Calculated properties

With N12, we obtain for Ti3WCoAl5 [P4mm] (remark: doubtful: it includes the strain energy of another functional's geometry) an E_form of -0.36 eV atom⁻¹.

With DFT-r2SCAN, we obtain for hexagonal intermetallic Pd2Au3NiIn3 [P-62m, #189] (at 5 GPa) a unit-cell edge length a of 7.604 Å, a c-axis lattice parameter of 3.000 Å, a crystal density of 13.34 g cm⁻³, a mean nearest-neighbour distance of 2.713 Å and a Ni-site bond length averaged over the 11 nearest neighbours of 2.736 Å.

Calculations on cubic intermetallic Ir7Al [Fm-3m, #225] with vdW-DF3-opt2 yield an average DOS within approximately ±0.2 eV of the Fermi level of 0.759 states/eV per atom.

Calculations on hexagonal W4AlGeC2 [P-6m2, #187] with DFT-PBEsol yield an E_form of 0.04 eV atom⁻¹.

Calculations on tetragonal Pt2B (platinum boride) [P4/mmm, #123] with DFT-r2SCAN yield an average DOS within approximately ±0.4 eV of the Fermi level of 0.268 states/eV per atom, a G_VRH of 81.89 GPa, a VRH Young's modulus of 223.3 GPa and a ν_VRH of 0.364.

With PBEsol+D3, we obtain for BeZnSn2As4 [I-4] an average electron effective mass of 0.03 m0.

Calculations on GaSCl [Amm2] (+0.75% biaxial strain in the (001) plane) with HSE06+D3 yield a calculated min. direct gap of 4.298 eV, a mh* (harmonic average over directions) of 1.967 m0, a strain energy of 0.258 meV per atom and an avg. in-plane stress (+ = tension) of 0.484 GPa.

Calculations on monoclinic PbSnHgSe3 (lead tin mercury selenide) [P2_1/m, #11] with DFT-HSE06 yield a calculated VBM–CBM gap of 1.12 eV.

Calculations on trigonal intermetallic Mg6Ir2Ag [P-3m1, #164] with HSE12s yield a calculated VBM–CBM gap of 0.00 eV.

With r2SCAN+rVV10, we obtain for monoclinic La4IrO7 (lanthanum iridium oxide) [C2/m, #12] a calculated VBM–CBM gap of 0.00 eV.

With OFR2, we obtain for MoAl5 [P321] an average DOS within approximately ±0.4 eV of the Fermi level of 0.235 states/eV per atom.

With MACE-MPA-0 (machine-learned potential), we obtain for triclinic CdHgGe2P3As [P1, #1] an E_form of -0.03 eV atom⁻¹.

With DFT-HSE06, we obtain for orthorhombic Pb4SnSe2Te3 [Imm2, #44] ((010) plane strained biaxially by +1.5%) a longest center-to-vertex distance in the Sn coordination polyhedron of 3.203 Å and an ε⊥ (normal to the (010) plane) of -0.204 %.

With DFT-HSE06, we obtain for FeB-type TiSi [Pnma, #62] (shear strain of +6.75% between the [001] and [010] directions) a calculated VBM–CBM gap of 0.00 eV. As measured, unstrained TiSi (Pnma) has a band gap of 0 eV (metallic, no gap).

With DFT-r2SCAN, we obtain for tetragonal Co4Ni4N (cobalt nickel nitride) [I4/mmm, #139] a net magnetization of 1.03 μ_B/atom.

With BEEF-vdW, we obtain for hexagonal Hf4ZnGaN2 (hafnium zinc gallium nitride) [P-6m2, #187] an average DOS within approximately ±0.2 eV of the Fermi level of 0.311 states/eV per atom.

Calculations on tetragonal HgBe4S5 (mercury beryllium sulfide) [I-4, #82] with DFT-PBEsol yield an onset of the high-absorption region (α ≥ 10/μm) of 3.420 eV, an optical reflectance for 589 nm light of 22.04 %, an index of refraction at 589 nm of 2.770, a 589 nm extinction coefficient of 0.000, an index of refraction at 193 nm of 3.087 and a 193 nm extinction coefficient of 2.145.

With SCAN, we obtain for cubic intermetallic FePt [Pm-3m, #221] (remark: not the ground state; doubtful: it includes the strain energy of another functional's geometry) an E_form of -0.29 eV atom⁻¹. As measured, FePt (P4/mmm) has a formation enthalpy of -46 kJ/mol (high-temperature direct synthesis calorimetry).

With DFT-PBEsol, we obtain for rock-salt InP [Fm-3m, #225] (+0.8% axial strain in the [110] direction) a cell volume per atom of 20.3 Å³ per atom. In experiments on unstrained InP (F-43m), the volume is 25.27 Å³/atom (diffraction).

With DFT-r2SCAN, we obtain for tetragonal intermetallic Ir2NiSn [P4/mmm, #123] (lattice parameters set to Co2NiSn values) (remark: doubtful: it relaxed to a cell whose proportions differ from the given one's by over 8%) a calculated VBM–CBM gap of 0.00 eV.

Calculations on orthorhombic PtNi7B4 (platinum nickel boride) [Cmm2, #35] with PET-OMat-S (machine-learned potential) yield a cell volume per atom of 9.3 Å³ per atom.

Calculations on wolframite-type MnWO4 with DFT-r2SCAN yield a net magnetization of 0.83 μ_B/atom.

With DFT-r2SCAN, we obtain for orthorhombic intermetallic Zr2CrMnFe2 [Cmcm, #63] (remark: doubtful) an E_form of -0.07 eV atom⁻¹.

Calculations on trigonal Mg2BeCd3Te6 (magnesium beryllium cadmium telluride) [P3m1, #156] with DFT-PBEsol yield a calculated min. direct gap of 1.109 eV.

With r2SCAN+SOC, we obtain for orthorhombic La4Bi3Te (lanthanum bismuth telluride) [Fmmm, #69] a calculated VBM–CBM gap of 0.00 eV.

With DFT-r2SCAN, we obtain for orthorhombic intermetallic Ni5In3 [Cmmm, #65] ((010) plane strained biaxially by +0.8%) a longest center-to-vertex distance in the Ni coordination polyhedron of 2.825 Å and an ε⊥ (normal to the (010) plane) of -0.966 %.

With DFT-HSE06, we obtain for orthorhombic PbCO3 [Pmmn, #59] (remark: doubtful) an average electron effective mass of 2.74 m0.

Calculations on triclinic C12H16NiO2S8 [P-1, #2] (at 4 GPa) with rVV10 (remark: doubtful) yield an average electron effective mass of 1.57 m0.

Calculations on cubic intermetallic FeCo7 [Fm-3m, #225] with PBEsol+DMFT yield a maximum dynamically screened moment of a d shell in the paramagnetic state of 1.704 μB, a largest equal-time local magnetic moment of any d shell of 2.322 μB and a mass enhancement m*/m of 2.281.

Calculations on orthorhombic Sc2TiN3 (scandium titanium nitride) [Cmcm, #63] with SevenNet-0 (machine-learned potential) yield a cell volume per atom of 10.8 Å³ per atom.

Calculations on orthorhombic BaSrPbF6 (barium strontium lead fluoride) [Imm2, #44] with DFT-PBEsol yield a calculated VBM–CBM gap of 4.80 eV.

With rMGGAC, we obtain for InGa3SbAs3 [P3m1] a calculated min. direct gap of 0.827 eV.